DFT results

* CaCuSb in P63/mmc, (11-24) surface: r2SCAN ionization potential 3.9 eV
* Fe₅Mn₅Si₆ in Amm2: r2SCAN (remark: 27% if the elements aren't told apart) percentage area of the main crystallographic form in the equilibrium habit 18 %
* GaAsSe in R-3m, hydrogen in an interstitial position: the study of a defect (r²SCAN+rVV10, against HSE06's band edges) formation energy of the defect with the Fermi level at mid-gap, under growth conditions that favour it 1.37 eV
* Os5Pd2 in R-3m, (0001) surface: r2SCAN work function Φ 4.9 eV
* luzonite-type In₀.₇₅Ga₀.₂₅As (110) surface in P-43m: HSE06, as a correction to r²SCAN+rVV10 HSE06 ionisation potential (IP) 5.22 eV, E_vac − E_CBM (HSE06, most stable face) 4.46 eV
* monoclinic Y2O3 in C2/m: HSE06 calculated band gap 5.6 eV; vs measured: Y2O3 (Ia-3): band gap 5.6 eV (approximate value)
* PdY₅Ge₂ in Cmcm: r2SCAN magnetization M 0.0 μB per atom
* In₃AgSe₅ in P1: r²SCAN+rVV10 K_0 35 GPa
* Al₂CdO₄ in Pnma: G0W0 from r²SCAN (with r²SCAN's spin-orbit coupling added) calculated min. direct gap (G0W0, incl. SOC) 5.24 eV, calculated difference between the direct and fundamental band gaps (G0W0+SOC) 0.02 eV
* Mg₂GeSeBr₂Cl₂ in P3m1: r2SCAN mean atomic volume 27 A^3/atom
* Bi₂Sr₅S₈ in C2/m: HSE06+D3 calculated minimum vertical gap between the valence and conduction bands 2.93 eV, calculated energy gap including spin-orbit interaction 2.18 eV, density ρ 4.62 g/cm3, energy above the convex hull of competing phases 45 meV atom⁻¹
* OsFeO₄ in C2/m: r2SCAN magnetization M 0.0 μB per atom
* AlIn₂LiSb₂Te₂ in P-4m2: r²SCAN+rVV10 ΔH_f -0.5 eV per atom
* AcCu in P63/mmc: r²SCAN+rVV10 density ρ 8.06 g/cm3, crystal binding energy relative to isolated atoms 4.09 eV per atom
* kesterite ZnCu₂SiTe₄, hydrogen in an interstitial position: the study of a defect (r²SCAN+rVV10, against HSE06's band edges) formation energy of the defect with the Fermi level at mid-gap, under growth conditions that favour it 1.52 eV
* cubic Zr₂C: r2SCAN modulus of rigidity 73 GPa, Young modulus 185 GPa
* ThCaN₂ in R-3m: r2SCAN ΔH_f -1.6 eV per atom
* Al₃La₄O₁₀ (001) surface in I4/mmm: r2SCAN work function Φ 2.8 eV
* In₄Sc₆Y₂Ba₂O₃ in I-4m2: r2SCAN (remark: the magnetic order is undecided) maximum atomic magnetic moment μ_max 0.15 μB, μ_0M_s 0.03 T, magnitude of the spin polarization at the Fermi level 14 %, lowest energy among non-FM spin configurations, referenced to FM 1 meV per magnetic atom
* Mo₃TaHfY₂₃O₄₈ in P1: r2SCAN mean atomic volume 13 A^3/atom
* VAl₃O₆ (1-11) surface in P-1: r²SCAN+U γ_surf 1.7 J m⁻²
* Li₂SiS₃ in Cmc2₁, phosphorus-on-sulfur substitution: the study of a defect (r²SCAN+rVV10, against HSE06's band edges) formation energy of the defect with the Fermi level at mid-gap, under growth conditions that favour it 0.94 eV
* Zn₃Sc₃N (100) surface in Fd-3m: r2SCAN γ_surf 1.8 J m⁻²
* V₃Zn₄Mg₂₄CuO₃₂ in Immm: r²SCAN+U mean atomic volume 9 A^3/atom
* beta-SbBr₃, tin-on-antimony substitution: the study of a defect (r²SCAN+rVV10, against HSE06's band edges) formation energy of the defect with the Fermi level at mid-gap, under growth conditions that favour it 0.60 eV
* delafossite AlCuO₂ (01-12) surface in R-3m: PBEsol ionization potential 4.8 eV
* AlSbSe₄ in I222: r²SCAN+rVV10 magnetization M 0.0 μB per atom
* BiO₄I in Pca2₁: r²SCAN+D4 K_0 62 GPa
* Zn₂GeO₄ in I-42d: HSEsol mean atomic volume 12 A^3/atom; vs measured: Zn2GeO4 (R-3): volume 13.41 Å³/atom (diffraction)
* CdK₂O₂ in P2₁/c: HSE06 calculated minimum vertical gap between the valence and conduction bands 1.85 eV
* Re₂Nb₃TiB₄ in Cmcm: r2SCAN modulus of rigidity 209 GPa, Young modulus 506 GPa
* Sn₁₆NbY₇ in P-1: r2SCAN K_0 66 GPa